{"compound": "monoclinic NbPtTe4", "space_group": "P2/m, no. 10", "system": "under 3 GPa pressure", "method": "r²SCAN+D3(BJ)", "volume [Å³/atom]": 25.3}
{"compound": "cubic TiCo", "space_group": "Pm-3m, no. 221", "system": "under 4 GPa pressure", "method": "PET-OMat-S (machine-learned potential)", "volume [Å³/atom]": 12.9}
{"compound": "CuAu-type InGaAs2", "method": "DFT-LDA", "volume [Å³/atom]": 24.9}
{"compound": "orthorhombic Li2VSe2", "space_group": "Fmm2, no. 42", "system": "biaxial ε∥ = +1%, (001) plane", "method": "PET-OMat-S (machine-learned potential)", "volume [Å³/atom]": 20.9}
{"compound": "rock-salt NbC", "space_group": "Fm-3m, no. 225", "method": "DFT (PBEsol)", "volume [Å³/atom]": 11.0, "measured": "volume = 11.16 Å³/atom (diffraction)"}
{"compound": "cubic Ba2ZrFeO6", "space_group": "Fm-3m, no. 225", "method": "DFT (PBE)", "remark": "doubtful", "volume [Å³/atom]": 13.8}
{"compound": "orthorhombic In2GaAl2Sb5", "space_group": "Imm2, no. 44", "method": "DFT (PBEsol)", "volume [Å³/atom]": 31.2}
{"compound": "YSc4AlN6", "space_group": "P4mm", "method": "DFT (PBEsol)", "volume [Å³/atom]": 11.4}
{"compound": "C14 Laves phase TiFe2", "system": "biaxial ε∥ = -0.8%, (0001) plane", "method": "EAM (force field)", "volume [Å³/atom]": 13.1, "measured": "unstrained TiFe2 (P63/mmc): volume = 13.00 Å³/atom (diffraction)"}
{"compound": "ZnLa2O4", "space_group": "I4/mmm", "method": "DFT (PBEsol)", "volume [Å³/atom]": 13.6}
{"compound": "tetragonal Sr2CaTi2O7", "space_group": "I4mm, no. 107", "system": "-0.75% [001] uniaxial strain", "method": "DFT (PBE)", "volume [Å³/atom]": 12.9}
{"compound": "HgMg3S2Se2", "space_group": "P3m1", "method": "DFT (PBEsol)", "volume [Å³/atom]": 25.0}